First-principles data

Task: estimate the r²SCAN result for Ti4Pt2B9 (P3m1).
Answer: E_f -0.89 eV atom⁻¹

Q: What does r²SCAN+U ΔSCF, scaled to measurement give for CsBaH3 (Pnma)?
A: The estimated position of the lowest-energy 4f–5d absorption of trivalent cerium is 2.44 eV.

Task: estimate the r²SCAN result for the (001) surface plane of ordered CoAs0.25P0.75 (P2_1/m).
Answer: Ead (intact H2, r2SCAN) -0.19 eV

Q: What does r²SCAN+rVV10 give for the (152) surface plane of RbAgZrSeS2 (Cmcm)?
A: The γ_surf is 0.49 J m-2.

Q: What does r²SCAN give for Ba2As7Br (P21/m)?
A: The V/N is 29.6 A^3/atom.

Q: What does r²SCAN+rVV10 give for the (310) surface plane of Cu2HgAl2Te5 (C222)?
A: The γ_surf is 0.49 J m-2.

Q: What does r²SCAN give for Hf3ZrNi4 (Imm2)?
A: The average vacancy-set energy is 2.24 eV.

Q: What does band alignment (HSE06, as a correction to r²SCAN+rVV10) give for the (010) surface plane of CsTbBr4 (P-1) (against: Si) (remark: about 0.6 eV less on a face of like energy)?
A: The HSE06 limiting injection barrier from Si is 1.83 eV.

Q: What does r²SCAN give for Sc3Co2Al (Fd-3m)?
A: The net magnetization is 0.00 μB/atom.

Task: estimate the PBEsol result for Ta6AlBi (P4/mmm).
Answer: V/N 19.2 A^3/atom

Q: What does r²SCAN give for the (10-1) surface plane of MoZn4In7Sn4P15Cl (P1)?
A: The γ_surf is 0.67 J m-2.

Task: estimate the r²SCAN+U result for CaNiGe2O6 (C2/c).
Answer: E_f -2.16 eV atom⁻¹

Task: estimate the r²SCAN+rVV10 result for TiRuTe (F-43m).
Answer: net magnetization 0.00 μB/atom

Task: estimate the r²SCAN result for the (001) surface plane of Sr4Cu2ScInO6Se2 (P2_1/m).
Answer: γ_surf 0.75 J m-2

Task: estimate the r²SCAN+rVV10 result for CdZn2O3 (R3m).
Answer: computed bandgap energy 0.38 eV

Task: estimate the r²SCAN+U result for NiTi13Ge2O32 (Immm).
Answer: V/N 10.2 A^3/atom

Task: estimate the r²SCAN result for HfTi2B6 (R-3m).
Answer: E_f -1.07 eV atom⁻¹

Task: estimate the r²SCAN result for LiYH4 (I4_1/a).
Answer: V/N 10.9 A^3/atom

Task: estimate the r²SCAN result for Ca3Hf5Zr2N10 (C2/m).
Answer: V/N 12.4 A^3/atom

Task: estimate the r²SCAN result for RhPtB2 (C2/m).
Answer: E_f -0.16 eV atom⁻¹

Task: estimate the r²SCAN+U result for LaMnSbO6 (P312).
Answer: bulk modulus B 150 GPa

Task: estimate the r²SCAN result for the (11-23) surface of Ni3IrSe8 (R-3).
Answer: vacuum work function 5.31 eV

Q: What does r²SCAN give for TiTcO4 (P-42_1m)?
A: The bulk modulus B is 241 GPa.

Q: What does r²SCAN give for the (101) surface plane of BaZnS2 (Pnma)?
A: The IP is 4.69 eV.

Q: What does r²SCAN give for CdCN2 (I-42d)?
A: The net magnetization is 0.00 μB/atom.

Task: estimate the r²SCAN result for Ti3WN5 (P3m1).
Answer: G 186 GPa and elastic modulus 464 GPa

Task: estimate the r²SCAN result for LiCu4Cd10Ga5S20 (I-4).
Answer: net magnetization 0.00 μB/atom

Q: What does r²SCAN give for Sc6Ta3C8Br (P6_3/mmc)?
A: The particle elongation (Gibbs–Wulff construction) is 1, the area fraction of the dominant facet family in the Wulff shape is 81 % and the mean surface energy of the equilibrium morphology is 0.78 J m-2.

Q: What does r²SCAN give for karrooite (MgTi2O5) (Cmcm)?
A: The net magnetization is 0.00 μB/atom.

Q: What does r²SCAN give for the (210) surface plane of W3Al (Pm-3n)?
A: The γ_surf is 3.22 J m-2.

Task: estimate the an estimate of Ce³⁺'s light (r²SCAN+U ΔSCF and a learned potential's force constants) result for Li2SrSiO4 (P3_121).
Answer: predicted Stokes shift ΔS of the Ce³⁺ activator 0.26 eV and estimated FWHM of each of the two Ce³⁺ emission bands at 300 K 217 meV

Task: estimate the r²SCAN result for Ir2Ga (P2/m).
Answer: G 125 GPa and elastic modulus 326 GPa